First-principles data

compound  symmetry  case  method  remark  result  lab value
Mg2ZnO3 (magnesium zinc oxide)  P-3m1, No. 164  -0.5% uniaxial strain along [0001]  PET-OMat-S (machine-learned potential)  -  strain-induced change in total energy 0.226 meV per atom; tension-positive uniaxial stress -1.438 GPa  -
Pd3Pt3Si2 (palladium platinum silicide)  Pmmm, No. 47  -  DFT-PBE  -  density of states N(E) averaged over approximately EF ± 0.2 eV 0.319 states/eV per atom  -
CaMgZn4As4 (calcium magnesium zinc arsenide)  P2/m, No. 10  -2.4% biaxial strain in the (001) plane  DFT-PBEsol  -  strain-induced change in total energy 9.440 meV per atom; direction-averaged in-plane stress σip (positive for tension) -3.323 GPa  -
ScAlO3 (scandium aluminate)  R32, No. 155  -2% biaxial strain in the (0001) plane  PET-OMAD-S+D3(BJ) (machine-learned potential)  -  strain-induced change in total energy 10.83 meV per atom; direction-averaged in-plane stress σip (positive for tension) -9.036 GPa  -
HfZrO4  P-4m2  -1% uniaxial strain along [001]  DFT-PBEsol  -  computed bandgap 4.12 eV  -
LuScO3 (lutetium scandate)  P3m1, No. 156  -  DFT (r2SCAN)  -  computed smallest valence-to-conduction band gap at the same k-point 4.409 eV  -
FeCoO4 (iron cobalt oxide)  -  nanosheet, +2% biaxial strain in its plane  DFT-PBEsol  -  density of states N(E) averaged over approximately EF ± 0.2 eV 0.627 states/eV per atom; spin polarisation near the Fermi level -79.96 %; maximum spin magnetic moment on a single atom 1.909 μB; strain-induced change in total energy 8.231 meV per atom; average in-plane stress (tensile positive) 2.901 N/m  -
Mn2Rh2SbPb3  Pm, No. 6  -  MACE-MPA-0 (machine-learned potential)  -  formation energy -0.01 eV per atom  -
Mg3MnZn2O6 (magnesium manganese zinc oxide)  P3m1, No. 156  P3m1 order with 25% unlike pairs  DFT (r2SCAN)  not the ground state  volume per atom 12.1 Å3/atom  -
PtCo2NiB4  Pm  -  DFT-PBEsol  -  crystallographic density Dx 10.22 g/cm^3; ⟨dNN⟩ 1.964 Å; lattice parameter along the a axis 3.957 Å; b lattice parameter 3.052 Å; unit-cell parameter c 5.584 Å; β angle of the conventional unit cell 92.18 °  -
Au-Cu-Sn compound AuCuSn8  C222, No. 21  -0.8% uniaxial strain along [010]  vdW-DF-cx  -  volume per atom 25.0 Å3/atom  -
Mn3Co3In2N2 (manganese cobalt indium nitride)  Pmmm, No. 47  -  DFT-PBE  -  density of states N(E) averaged over approximately EF ± 0.2 eV 0.938 states/eV per atom; spin polarisation near the Fermi level -19.56 %; maximum spin magnetic moment on a single atom 1.665 μB  -
In3Ga2AlN6 (indium gallium aluminum nitride)  Cm, No. 8  +1% uniaxial strain along [001]  GFN1-xTB (tight binding)  -  volume per atom 14.9 Å3/atom  -
ZrTi2N3 (zirconium titanium nitride)  I4/mmm, No. 139  +2% biaxial strain in the (001) plane  DFT-PBE  -  volume per atom 10.9 Å3/atom  -
alpha-silicon nitride  -  -  DFT-PBE  doubtful  formation energy -1.10 eV per atom  formation enthalpy = -828.7 kJ/mol (powder, 298.15 K, fluorine combustion calorimetry)
AlC2 (aluminum carbide)  P6/mmm, No. 191  on the lattice of AlB2  DFT (r2SCAN)  -  computed bandgap 0.00 eV  -
Pt-Fe compound PtFe  Pm-3m, No. 221  on the lattice of CoFe  DFT (r2SCAN)  -  total magnetic moment per atom 1.67 μB per atom  unstrained PtFe (L1_0, P4/mmm): saturation moment per atom = 1.7 μB (approximate value, magnetometry)
Hf2WVO8  Cmmm  -  DFT-PBEsol  -  volume per atom 11.7 Å3/atom  -
rhombohedral Sb  R-3m  +1% uniaxial strain along [11-20], other dimensions held  MS2  -  strain-induced change in total energy 0.908 meV per atom; tension-positive uniaxial stress 0.971 GPa  -
Fe3Ge2 (iron germanide)  P-6m2, No. 187  -  PET-OMat-S (machine-learned potential)  -  volume per atom 13.7 Å3/atom  -
Y-Nb compound YNb  Pm-3m, No. 221  -  DFT-PBEsol  -  formation energy 0.59 eV per atom  -
La-Co compound LaCo5  Cccm, No. 66  -  DFT (LDA)  -  volume per atom 13.2 Å3/atom  LaCo5 (P6/mmm): volume = 14.96 Å³/atom (diffraction)
AlN  -  sheet  DFT-PBEsol  -  ionization energy 5.41 eV  -
AlGaCO  R3m, No. 160  at 20 GPa  MACE-MPA-0 (machine-learned potential)  -  lowest optical phonon frequency at Γ (imaginary shown as negative) 124.9 cm-1  -